At the hybrid DFT (HSE06) level, wurtzite ZnS (P63mc) shows a calculated bandgap of 3.56 eV. Experimentally, ZnS (P63mc) has a band gap of 3.91 eV (2H, 2 K, gap at Gamma). According to HSE03, T2-MgAl2C2 has a calculated bandgap of 2.32 eV. According to DFT (r2SCAN), hexagonal KAs4O6I (#191) has a calculated bandgap of 2.97 eV. At the hybrid DFT (HSE06) level, rhombohedral NaYSe2 (#166) (same cell size and shape as NaInSe2) shows a calculated bandgap of 2.40 eV. According to GW (G0W0 from PBE), cubic potassium telluride (K2Te) (#225) has a calculated bandgap of 3.62 eV. According to DFT (PBE), FeAg (P4/mmm) has a calculated bandgap of 0.00 eV. At the hybrid DFT (HSE06) level, tetragonal hafnium silicon selenide (HfSiSe) (#129) shows a calculated bandgap of 0.00 eV. At the DFT (r2SCAN) level, cubic Ag3OI (#221) shows a calculated bandgap of 0.00 eV. At the DFT (PBEsol) level, cubic RhGa (#198) shows a calculated bandgap of 0.00 eV. At the DFT (r2SCAN) level, galena (lead sulfide) (under biaxial strain of +3% in the (001) plane) shows a calculated bandgap of 0.84 eV. In experiments on unstrained PbS (Fm-3m), the band gap is 0.41 eV (direct). At the DFT (PBEsol) level, tetragonal HfZrN2 (#129) shows a calculated bandgap of 0.00 eV. At the DFT (PBEsol) level, face-centered cubic titanium (+1.6% (111) biaxial strain, out-of-plane dimension fixed) shows a calculated bandgap of 0.00 eV. As measured, unstrained Ti (hexagonal) has a band gap of 0 eV (a metal, no gap). According to HSE06@PBE, dolomite (CaMgC2O6) has a calculated bandgap of 7.27 eV. According to DFT (PBEsol), tetragonal barium orthogermanate (Ba2GeO4) (#139) (same cell size and shape as Ba2SnO4) has a calculated bandgap of 1.91 eV. According to PBE0, KZnSb (P-6m2) has a calculated bandgap of 1.99 eV. According to optB86b-vdW, iridium (Ir) (under biaxial strain of -1.5% in the (001) plane) has a calculated bandgap of 0.00 eV. As measured, unstrained Ir (Fm-3m) has a band gap of 0 eV (a metal, no gap). According to HSE06@PBE, NaBr (Fm-3m) (on the lattice of NaCl) has a calculated bandgap of 5.97 eV. Measurements on unstrained NaBr (NaCl structure, Fm-3m) find a band gap of 7.5 eV (approximate value). At the HSEsol level, monoclinic magnesium arsenide (Mg3As2) (#12) shows a calculated bandgap of 1.45 eV. In experiments on Mg3As2 (cubic, Ia-3), the band gap is 2.6 eV. According to GW (G0W0 from PBE), trigonal SiGe (#164) has a calculated bandgap of 0.63 eV. Measurements on Si0.5Ge0.5 (alloy, amorphous) find an optical gap of 1.43 eV (film, hydrogenated a-Si,Ge:H, about 50 at.% Ge, magnetron sputtered, Tauc plot). According to revPBE, tetragonal ZrTi2NbN4 (#99) has a calculated bandgap of 0.00 eV. At the LDA (VWN) level, NaTl-type LiCd (#227) shows a calculated bandgap of 0.00 eV. According to PBE0@PBE, cubic sodium hexafluoroantimonate (NaSbF6) (#225) (external pressure of 5 GPa) has a calculated bandgap of 8.77 eV. At the DFT (PBEsol) level, B2 RuGa (same cell size and shape as RuAl) shows a calculated bandgap of 0.00 eV. At the WC level, hexagonal CaCu5 (#191) shows a calculated bandgap of 0.00 eV. At the DFT (PBE) level, potassium chloride (KCl) shows a calculated bandgap of 4.98 eV. Measurements on it find a band gap of 8.4 eV (rocksalt). At the hybrid DFT (HSE06) level, cubic TiRhSb (#216) (same cell size and shape as TiCoSb) shows a calculated bandgap of 1.62 eV. At the DFT (r2SCAN) level, rock-salt SrS (Fm-3m) (+1.5% biaxial strain in the (111) plane) shows a calculated bandgap of 2.87 eV. Experiment gives unstrained SrS (Fm-3m) a band gap of 4.1 eV (298 K). At the DFT (PBE) level, hafnium nickel tin half-Heusler shows a calculated bandgap of 0.43 eV. As measured, HfNiSn (F-43m) has a band gap of 0.49 eV (roughly, above 200 K, from the activation of conduction, on a single crystal). According to PBE+SOC, tetragonal Hf2Pd (#139) (under biaxial strain of +0.5% in the (001) plane) has a calculated bandgap of 0.00 eV. According to DFT (PBEsol), tetragonal VZr2N3 (#139) (remark: not the ground state) has a calculated bandgap of 0.00 eV. According to hybrid DFT (HSE06), beta-silicon carbide (uniaxially strained by +4.5% along [111], zero transverse strain) has a calculated bandgap of 2.11 eV. Experiment gives unstrained SiC (3C, F-43m) a band gap of 2.36 eV (298 K). According to DFT (r2SCAN), tetragonal ZrVB2 (#123) has a calculated bandgap of 0.00 eV.